Benchmark for hexagonal Sc3In

Net moment
- expt.: 0.038 μB (saturation moment per atom, approximate)
- calculated, DFT (LDA): 0.212 μB/atom
- calculated, vdW-DF3-opt2: 0.333 μB/atom
- calculated, DFT-r2SCAN: 0.47 μB/atom
- calculated, revPBE+D3: 0.383 μB/atom
- calculated, DFT-HSE06: 0.458 μB/atom
- calculated, vdW-DF-cx: 0.352 μB/atom
- calculated, HSEsol: 0.425 μB/atom
- calculated, r2SCAN+D4: 0.47 μB/atom
- calculated, DFT-PBE: 0.357 μB/atom
- calculated, optB88-vdW: 0.355 μB/atom
- calculated, r2SCAN0: 0.485 μB/atom
- calculated, rVV10: 0.33 μB/atom
- calculated, PBE0: 0.378 μB/atom
- calculated, DFT-PBEsol: 0.335 μB/atom

Density
- expt.: 4.38 g/cm³ (hexagonal)
- calculated, r2SCAN+rVV10: 4.52 g/cm³
- calculated, DFT-r2SCAN: 4.48 g/cm³
- calculated, DFT-PBE: 4.45 g/cm³

Lattice constant c
- expt.: 5.18 Å (X-ray diffraction)
- calculated, DFT-PBE: 5.198 Å
- calculated, DFT-r2SCAN: 5.179 Å
- calculated, PBE0: 5.237 Å
- calculated, PBE+D3: 5.142 Å
- calculated, AM05: 5.136 Å
- calculated, optB86b-vdW: 5.17 Å
- calculated, DFT (LDA): 5.067 Å
- calculated, DFT-HSE06: 5.237 Å
- calculated, vdW-DF-cx: 5.154 Å
- calculated, r2SCAN+D4: 5.198 Å
- calculated, DFT-PBEsol: 5.141 Å
- calculated, HSE06+D3: 5.133 Å
- calculated, revTPSS: 5.163 Å
- calculated, revPBE: 5.265 Å

Lattice constant a
- expt.: 6.42 Å (X-ray diffraction)
- expt.: 6.421 Å (Ni3Sn type)
- calculated, PBE0: 6.389 Å
- calculated, DFT-HSE06: 6.4 Å
- calculated, HSEsol: 6.336 Å
- calculated, DFT-PBE: 6.436 Å
- calculated, r2SCAN+rVV10: 6.379 Å
- calculated, DFT-PBEsol: 6.332 Å
- calculated, DFT-r2SCAN: 6.435 Å
- calculated, BEEF-vdW: 6.425 Å
- calculated, vdW-DF-cx: 6.335 Å
- calculated, vdW-DF2: 6.486 Å
- calculated, DFT (LDA): 6.241 Å
- calculated, RPBE: 6.495 Å
- calculated, r2SCAN+D4: 6.381 Å
- calculated, PBE+D3: 6.322 Å

Debye temperature
- expt.: 343 K (from elastic constants, sound velocity)
- calculated, rVV10: 342 K
- calculated, revPBE+D3: 368 K
- calculated, DFT (LDA): 345 K
- calculated, DFT-PBE: 343 K
- calculated, rev-vdW-DF2: 346 K
- calculated, B3LYP: 346 K
- calculated, BLYP: 319 K
- calculated, r2SCAN+rVV10: 362 K
- calculated, vdW-DF2: 322 K
- calculated, DFT-HSE06: 367 K
- calculated, DFT-PBEsol: 351 K
- calculated, AM05: 347 K
- calculated, PBE0: 356 K
- calculated, DFT-r2SCAN: 357 K

Volume
- expt.: 23.13 Å³/atom (diffraction)
- calculated, DFT-PBE: 23.29 Å³/atom
- calculated, DFT-r2SCAN: 23.14 Å³/atom
- calculated, optB86b-vdW: 22.58 Å³/atom
- calculated, DFT (LDA): 21.36 Å³/atom
- calculated, vdW-DF3-opt2: 22.51 Å³/atom
- calculated, PBE0: 23.14 Å³/atom
- calculated, r2SCANh: 23.12 Å³/atom
- calculated, DFT-PBEsol: 22.32 Å³/atom
- calculated, r2SCAN+SOC: 23.2 Å³/atom
- calculated, DFT-HSE06: 23.45 Å³/atom
- calculated, HSEsol: 22.54 Å³/atom
- calculated, r2SCAN+D4: 22.91 Å³/atom
- calculated, r2SCAN-L: 23.1 Å³/atom
- calculated, vdW-DF-cx: 22.38 Å³/atom